ScInN2 [Pna21] was studied in HSE, where its calculated band gap equals 3.06 eV. Ce2Fe9Al8 [R-3m] was studied in GGA-PBE, where its density equals 5.89 g/cm³, its energy above competing phases equals 70 meV/atom, its cohesive energy equals 4.52 eV/atom and its states at Fermi level equals 0.94 per eV per atom. Ti3Cr4As7 [R-3m] was studied in r²SCAN, where its volume equals 17.2 Å³ per atom. RbFe2F7 [P-62m] was studied in r²SCAN, where its magnetisation μ0M in r2SCAN equals 0.00 T. Within r²SCAN, NiRh3AlSi3 [R3] is found to have a density of 7.82 g/cm³, an energy above competing phases of 17 meV/atom, a cohesive energy of 5.64 eV/atom and a states at Fermi level of 0.09 per eV per atom. Within r²SCAN, Li3BiF6 [Cc] is found to have an energy of formation of -2.90 eV per atom. RbCrO2 [R-3m] was studied in r2SCAN+U, where its density equals 5.40 g/cm³. CoCl2 [Pbca] was studied in GGA-PBE, where its energy of formation equals -0.53 eV per atom. Measurements on CoCl2 (hexagonal, R-3m) find a formation enthalpy of -312.5 kJ/mol (298 K). Within the RPA on formation and cohesion (on PBEsol's orbitals), beta-MoB [Cmcm] is found to have a formation energy by the RPA of -0.50 eV per atom and a cohesive energy by the RPA of 6.46 eV per atom. Experiment gives MoB (I41/amd) a formation enthalpy of -104 kJ/mol (at 298 K). NaGeAsO5 [C2/c] was studied in GGA-PBEsol, where its energy of formation equals -1.57 eV per atom. Within r²SCAN, GdNi3IrB [P6/mmm] is found to have a density of 11.42 g/cm³, an energy above competing phases of 71 meV/atom, a cohesive energy of 5.65 eV/atom and a states at Fermi level of 0.58 per eV per atom. Cs2NaTlAs2 [Ibam] was studied in GGA-PBE, where its net moment equals 0.00 μB per atom. Y2NiMnO6 [P21/c] was studied in r2SCAN+U+rVV10, where its net moment equals 0.50 μB per atom. As measured, it has a saturation moment per atom of 0.485 μB (polycrystal, magnetisation at 5 K and 5 T). Within HSE, Na5TlSe4 [I222] is found to have a net moment of 0.00 μB per atom. Within r2SCAN+U, Ti2TcO6 [P42/mnm] is found to have a net moment of 0.00 μB per atom. Ta4B2N3 [P-6m2] was studied in GGA-PBE, where its volume equals 10.4 Å³ per atom.